{"formula": "MgC2", "sg": "P42/mnm", "case": "substitutional Ti on the Mg site, site fraction 1/16", "xc": "DD-RSH-CAM", "remark": "doubtful", "theoretical largest energy gap near the Fermi level [eV]": 2.303}
{"formula": "K3NaAg2As2", "sg": "Pm", "xc": "HSE06", "theoretical largest energy gap near the Fermi level [eV]": 1.425, "theoretical HOMO-LUMO gap [eV]": 1.425}
{"formula": "B8N3P4As", "sg": "Pmm2", "xc": "HSE06", "theoretical largest energy gap near the Fermi level [eV]": 1.236, "theoretical HOMO-LUMO gap [eV]": 1.236}
{"formula": "triclinic BiTaO4", "case": "substitutional Ir on the Ta site (site 1 of 2), site fraction 1/4", "observed": "undoped BiTaO4 (P-1): band gap 2.77 eV (powder, UV-visible diffuse reflectance)", "xc": "r2SCAN+rVV10", "theoretical largest energy gap near the Fermi level [eV]": 1.408, "theoretical HOMO-LUMO gap [eV]": 0.393}
{"formula": "Zr2Sn2S5Se3", "sg": "P3m1", "xc": "r2SCAN+D3(BJ)", "theoretical largest energy gap near the Fermi level [eV]": 0.863, "theoretical HOMO-LUMO gap [eV]": 0.863}
{"formula": "chalcopyrite ZnGeAs2", "case": "substitutional W on the Zn site, site fraction 1/8", "observed": "undoped ZnGeAs2 (chalcopyrite, I-42d): band gap 1.16 eV", "xc": "HSE06", "theoretical largest energy gap near the Fermi level [eV]": 0.452, "theoretical HOMO-LUMO gap [eV]": 0.452}
{"formula": "In5Ga2P4As3", "sg": "Cm", "case": "neutral missing As atom (next to 1 Ga and 3 In), supercell of 42 atoms", "xc": "r²SCAN", "theoretical largest energy gap near the Fermi level [eV]": 0.846, "theoretical HOMO-LUMO gap [eV]": 0.000}
{"formula": "Ba3MgFe2O9", "sg": "P-3m1", "xc": "HSE06", "theoretical largest energy gap near the Fermi level [eV]": 1.085, "theoretical HOMO-LUMO gap [eV]": 1.085, "largest local spin magnetic moment μ_spin [Bohr magnetons]": 2.802}
{"formula": "NbW2ReSe8", "sg": "Imm2", "case": "neutral Re-on-W antisite defect, supercell of 24 atoms", "xc": "HSE06+D3(BJ)", "theoretical largest energy gap near the Fermi level [eV]": 0.735, "theoretical HOMO-LUMO gap [eV]": 0.000}
{"formula": "PbAl2TiO6", "sg": "C2/c", "case": "neutral missing Ti atom, supercell of 40 atoms", "xc": "B3LYP", "theoretical largest energy gap near the Fermi level [eV]": 2.010, "theoretical HOMO-LUMO gap [eV]": 1.829}
{"formula": "SrScPO", "sg": "Pmc21", "xc": "DD-RSH-CAM", "theoretical largest energy gap near the Fermi level [eV]": 2.709, "theoretical HOMO-LUMO gap [eV]": 2.709}
{"formula": "MnPdO4", "sg": "P21/c", "xc": "LC-ωPBE", "theoretical largest energy gap near the Fermi level [eV]": 6.608, "theoretical HOMO-LUMO gap [eV]": 6.608, "largest local spin magnetic moment μ_spin [Bohr magnetons]": 2.827}